Simulation summary

- hydroxylated m-ZrO₂(-111), bridging OH coverage 4.5 nm⁻², reaction butanal → butanal* (bound by its C and its O), 1.33 nm² periodic slab model: HSE06-D3(BJ)//r²SCAN+rVV10 (remark: not checked against measurements) ΔE, separated reactants → adsorbed products -1.22 eV
- cubic iridium [Fm-3m, no. 225], freestanding 2.32 nm thick membrane with (110) surface orientation, made, 17 monolayers: r2SCAN (remark: this method missed its lab check on elements' work functions) work function 4.89 eV
- Si-rich a-SiN:H with 13 at.% H (Si₅₂N₅₆H₁₆ model), reaction Si-H + HF → Si-F + H2 of one molecule with one Si-H bond, at one 1.47 Å bond picked for a low transition state, with the attacked Si bonded to 1 H and 3 N, and the leaving H to 1 Si, at the transition state: r²SCAN+rVV10 (remark: the glass is a bond-switching model; the highest of 2 saddles; the H passes by way of another atom) Bader effective charge of the Si being attacked 2.99 e, net Bader charge on the departing H -0.64 e, partial charge (Bader) on the molecule's F -0.80 e, partial charge (Bader) on the transferred H 0.66 e
- (101)-oriented alpha-cristobalite SiO₂ with 4.9 surface NH₂ sites per nm², band of the symmetric N-H stretch of NH2 bonded to Si (4 modes per cell) at the reacting site after the step N-H* + HfCl4 → N-HfCl3* + HCl, slab model with a cell area of 1.6 nm²: PBEsol (remark: such values missed their lab check in r2SCAN+rVV10; one of several forms of this termination; the product may have lower forms) intensity-weighted mean harmonic frequency 3338 1/cm
- gaseous MoO2I⁻, triplet, anion of: iododioxomolybdenum: B2GP-PLYP-D3(BJ)//ωB97X-D3(BJ) (remark: the singlet is spin-contaminated, so the true gap may differ much) singlet energy relative to the triplet (without ZPE) 0.16 eV
- isolated Cu_ad on Rh(111) (biaxial tension, ε = 1.5%): r²SCAN+rVV10 (remark: this method missed its lab check on metal adatoms; the slab's magnetism may be an artefact) ΔE_ads from the free atom (negative = exothermic) -3.458 eV
- rearranged OH-terminated amorphous InGaZnO₄ with 3.4 OH/nm² replaced by F, in-plane supercell area: 1.16 nm2: r²SCAN+rVV10 (remark: from a provisional projection; one patch of a glass that a learned potential made) initial mean ICOHP of intact In–O backbonds, surface In later bonded to 2 added F -3.18 eV, mean ICOHP of the intact In–O back bonds after modification, for surface In bonded to 2 added F -3.25 eV
- the gas-phase protolysis BBr3 + CH3OH → BBr2OCH3 + HBr: transition-state theory with Eckart tunneling on ωB97M-V//ωB97X-D3(BJ) (remark: this method missed its lab check on rates) log₁₀ of the rate coefficient in cm³ molecule⁻¹ s⁻¹ at 100 °C in the high-pressure limit -15.3, log₁₀ of the rate coefficient in cm³ molecule⁻¹ s⁻¹ at 200 °C in the high-pressure limit -15.1, log₁₀ of the rate coefficient in cm³ molecule⁻¹ s⁻¹ at 300 °C in the high-pressure limit -14.9, log₁₀ of the rate coefficient in cm³ molecule⁻¹ s⁻¹ at 400 °C in the high-pressure limit -14.7
- amorphous In-Ga-Zn-O (In:Ga:Zn = 10:1:1), O atom (bonded to 3 In at 2.06 to 2.10 Å), melt-quench model no. 1, without defects: HSE06 on r²SCAN geometries (remark: such values missed their lab check; a learned potential made the glass) ¹⁷O quadrupole coupling constant (C_Q) 5.96 MHz
- cubic nickel monoaluminide [Pm-3m, no. 221], step running along the [1-10] direction on the (110) facet, vicinal (4 4 -1), terrace width = 11.4 Å, step height = 1 layer, unreconstructed, minimum-energy edge termination (PBEsol, midpoint μ), CN_min = 7 (Al), Al excess vs bulk + terraces = 0.5 atoms/period, site: Al with CN = 7, r_cut = 2.98 Å: PBEsol outward relaxation perpendicular to the vicinal surface relative to the bulk-terminated position -0.12 angstrom, average bond length change relative to bulk -1.5 %
- the reaction RuO(dmpd)* → Ru(dmpd)* + O* on Ru(10-15), dmpd: 2,4-dimethylpentadienyl: harmonic transition-state theory on r²SCAN+rVV10//rev-vdW-DF2 (remark: the same calculation in rev-vdW-DF2 missed its lab check on barriers; the barrier may be too low, as DFT didn't follow the whole path) log10(k1/s⁻¹), forward step, T = 200 °C 8.5, log10(k1/s⁻¹), forward step, T = 300 °C 9.3, log10(k1/s⁻¹), forward step, T = 400 °C 9.8, log₁₀(k_−1/s⁻¹), reverse step, per site with θ = 1 for each reacting adsorbate, T = 300 °C 3.6
- bond-cleaving attack of HF, accompanied by AcOH, on the Si–N bond of the Si3N4 cluster model Si(OH)₃-N(SiH₃)₂ in water, microsolvated by 3 additional H2O, c(preassociated etchant) = 1 mol/L, associative path: PBE0-D3(BJ)/SMD//B3LYP-D4 (remark: this method missed its lab check; the change with temperature is unreliable; ωB97M-V's Si-N barriers are far below those from measured etch rates) log₁₀(k_TST/s⁻¹) per bond (80 °C, [preassociated etchant] = 1 M) 1.4
- gas-phase dissociation GaCpMe⁺ → GaCp⁺ + CH3: ωB97M-V//ωB97X-D3(BJ) (remark: not checked against measurements) 0 K dissociation energy 3.06 eV
- gaseous Ga(NH2)3, name: triamidogallium: CCSD(T)//ωB97X-D3(BJ) (remark: not checked against measurements) adiabatic ionization energy (AIE) 8.86 eV
- Zr adsorbed on free-standing monolayer 1T-ZrS₂: r²SCAN+rVV10+SOC (remark: such values missed their lab check) acceptor level (−1/0) above Ev 1.37 eV, acceptor level (−1/0) below Ec 0.13 eV, ε(0/-1) − E_vac -5.39 eV, double acceptor level (−2/−1) above Ev 1.70 eV, double acceptor level (−2/−1) below Ec -0.21 eV, ε(-1/-2) − E_vac -5.05 eV
- bare C54-TiSi2(001), surface Ti atom (bonded to H and 7 Si, and to C and Ga of the adsorbate; level with the adsorbate-free surface's top heavy atom) beside reacted GaEt3 (split into C4H10Ga (on Si and Ti) and C2H5 (on Si and Ti)), coverage 0.64 per nm²: r²SCAN+rVV10 (remark: the thin slab distorts; the surface is metastable, as it has a lower form; other products may be lower) bond length d(Ti-H) 2.15 angstrom, Ti-Si bond length (min) 2.52 angstrom, longest Ti–Si bond 2.88 angstrom, substrate–adsorbate bond distance d(Ti–C) 2.74 angstrom, substrate–adsorbate bond distance d(Ti–Ga) 2.89 angstrom
- aqueous Si-O bond rupture in the Si(NH₂)₃-OSiH₃ cluster model of Si oxynitride with HF and H₃O⁺ as co-reactants, microsolvated by 3 additional H2O, c(preassociated etchant) = 1 mol/L, associative path: r²SCAN-D4/SMD//B3LYP-D4 (remark: this method missed its lab check; probably overstates the barrier, as another protonated group would leave first) ΔG‡ at 25 °C (maximum rise in G from the reactants or any prior on- or off-path minimum) 99.0 kJ/mol, log₁₀(k_TST/s⁻¹) per bond (25 °C, [preassociated etchant] = 1 M) -4.5
- a-Al₂O₃ with a surface OH coverage of 7.2 per nm², reaction Mo(cht)(CO)3 → Mo(cht)(CO)2* + CO (Mo(cht)(CO)3 = tricarbonyl(cycloheptatriene)molybdenum) at a full inhibitor layer of ethanol (bound by EtOH + OH* → C2H5O* + H2O; 5.4 per nm²), surface cell area 1.11 nm², p = 10 Pa: transition-state theory on ωB97M-V//r²SCAN+rVV10 (remark: not checked against measurements; from a constrained structure, not a true saddle; one patch of a glass that a learned potential made; the slab has a lower form; with estimated vibrations) log10 of the surface reaction rate constant relative to the adsorbed state, k in s⁻¹, T = 250 °C -37.3
- Ge–H bond cleavage in the germanium cluster model GeH(GeH₃)₂-H by OH⁻ in aqueous solution, explicit solvation by 2 further H2O, 1 mol dm⁻³ etchant, by an associative mechanism: ωB97M-V/SMD//B3LYP-D4 (remark: this method missed its lab check; no saddle was found, so a constrained structure stands in for it) electronic energy of the second transition state (Ge–H bond breaking) with respect to the isolated reactants 69.9 kJ/mol
- beta-silicon nitride [P6₃/m, no. 176], O on the N site, at the N site with 3 Si neighbors (average distance 1.73 Å), spin moment 0 μB in the +1 charge state and 1 μB in the 0 charge state: r2SCAN (remark: one charge is never the lowest (negative U)) ΔQ in the one-dimensional configuration coordinate diagram (+1/0) 6.09 amu^½ Å, largest atomic displacement between the +1 and 0 charge states 1.09 angstrom
- hydrogenated amorphous silicon carbon nitride (SiCN:H) with 39 at.% H (model composition Si₃₆N₂₂C₂₈H₅₄), reaction Si-C + CH3OH → Si-OCH3 + H-C of one molecule with one Si-C bond, a single 1.92 Å bond, picked for its low TS energy, between the attacked Si (bound to 2 N, 2 C) and the leaving C (bound to 1 H, 3 Si, angles to the bond 93°, 102°, 146°): r²SCAN+rVV10 (remark: this method missed its lab check on reaction energies; the glass is a bond-switching model) energy of reaction from the separated gas molecule and glass, negative when energetically favored -1.11 eV
- SiBr₃N(CH₃)₂ adsorbed on the Si-terminated (112) surface of tetragonal WSi₂: r²SCAN+rVV10//rev-vdW-DF2 (remark: the same calculation in rev-vdW-DF2 missed its lab check on binding energies) harmonic Gibbs free energy of adsorption at 10 Pa and 200 °C 0.38 eV, harmonic Gibbs free energy of adsorption at 10 Pa and 300 °C 0.68 eV, harmonic Gibbs free energy of adsorption at 10 Pa and 400 °C 0.98 eV
- wurtzite AlN co-doped with Ca (8.33% of cation sites) and Hf (8.33% of cation sites), (0001) layer biaxially strained by +2%, one Al₄₀Ca₄Hf₄N₄₈ quasirandom cell, no configurational averaging: LDA (remark: not checked against measurements) static dielectric constant perpendicular to c at fixed strain 9.40, ε33^S (static) 12.30
- amorphous In-Ga-Zn-O (In:Ga:Zn = 5:1:3), In atom (neighbours O at 2.03, 2.12, 2.25, 2.26 and 2.59 Å; H at 1.96 Å; nearest metal Ga at 2.95 Å; 1.96 Å from the defect) at an O vacancy holding two H (charge +2; as one H on metal and a hydroxyl; the missing O was bonded to 2 In and 1 Zn; nearest metals In at 2.0 Å, In at 2.1 Å, Zn at 2.3 Å, In at 3.2 Å and Zn at 3.3 Å): LAK on r²SCAN geometries (remark: such values missed their lab check, which had only other elements; a learned potential made the glass) ¹¹⁵In NQCC (C_Q) -286 MHz, electric field gradient asymmetry parameter 0.55
- tetragonal CaNi₂P₂ [I4/mmm, no. 139]: RPBE lattice parameter along the a axis 3.9567 angstrom, unit-cell parameter c 9.4586 angstrom [expt.: a = 3.916, c = 9.363 Å]
- CN on Te's site in free-standing monolayer 2H-MoTe2: r²SCAN+rVV10+SOC (remark: such values missed their lab check) double acceptor level (−2/−1) above Ev 1.58 eV, double acceptor level (−2/−1) below Ec -0.54 eV, ε(-1/-2) − E_vac -3.37 eV
- zinc-blende Ge₀.₅Si₀.₅ [F-43m, no. 216], Sn on the Ge site, ordered structure, neutral charge state: PBEsol (partly with r²SCAN force constants) + T-matrix and Boltzmann transport (remark: the same calculation in r2SCAN missed its lab check; the real, disordered material conducts heat much less well) defect concentration giving ΔκL/κL,0 = −10% at room temperature 9.5e+18 per cm³, defect concentration giving ΔκL/κL,0 = −50% at room temperature 1.8e+20 per cm³
- bare (-111) surface of monoclinic HfO₂, reaction Hf(acnac)2* + Hacnac(g) → Hf(acnac)3* + H* (on O) (acnac = 4-iminopent-2-en-2-olate) at a top Hf atom (originally bonded to 6 O), in-plane supercell area: 1.31 nm2: r²SCAN+rVV10 (remark: not checked against measurements; a state may be metastable; crowded by its periodic images; the last uptake includes an O atom's return to its site) ligand-uptake reaction energy -0.70 eV
- bare Cu(100), ordered monolayer of the phosphonic acid C8H19O3P (R-PO(OH)2 → RPO3* + H2, R = octyl), 4.51 molecules per nm², 2 per cell: r²SCAN+rVV10 on rev-vdW-DF2 geometries (remark: this kind of calculation missed its lab check; such changes were mostly too negative) WF shift vs. uncoated substrate 0.06 eV
- monoclinic hafnium oxide [P2₁/c, no. 14], vacant O site next to Nb on the Hf site, at the O site with 3 Hf neighbors (average distance 2.08 Å), spin moment 1 μB in the +2 charge state and 0 μB in the +1 charge state: HSE06 (remark: a lower electronic state was found; such energies were too low in their lab check) classical (Franck-Condon) emission energy for radiative electron capture at charge +2 1.18 eV, Franck-Condon photoionization energy for electron release from charge +1 3.21 eV
- HF attack on a Ga(OH)₂(H₂O)-AsH₂ cluster representing GaAs with Ga–As bond rupture in aqueous medium, 3 added explicit waters, c(etchant) = 1 mol/L, via initial addition of the new group to the metal: ωB97M-V/SMD//B3LYP-D4 (remark: this method missed its lab check; the metal has fewer neighbors than in many solids, so may react far more easily than its film; the metal may hold too few waters; ωB97M-V's barriers on metals are below measured ones) Gibbs energy of activation at 25 °C taken as the largest increase from the reactants or any preceding minimum 80.5 kJ/mol, lg(k/s⁻¹) per bond from Eyring theory at 25 °C and c(etchant) = 1 mol/L -1.3
- bilayer-stepped, H-terminated 4H-SiC(0001), band of the Si-H stretch of SiH bonded to three C (one mode per cell) at the reacting site before the step H* + H* → H2(g) (at an atom of a step's edge and the lower terrace's nearest (C-H and Si-H); with very narrow terraces), slab model with a cell area of 2.6 nm²: rev-vdW-DF2 (remark: not checked against measurements) IR intensity per cell with the field normal to the surface 11 km/mol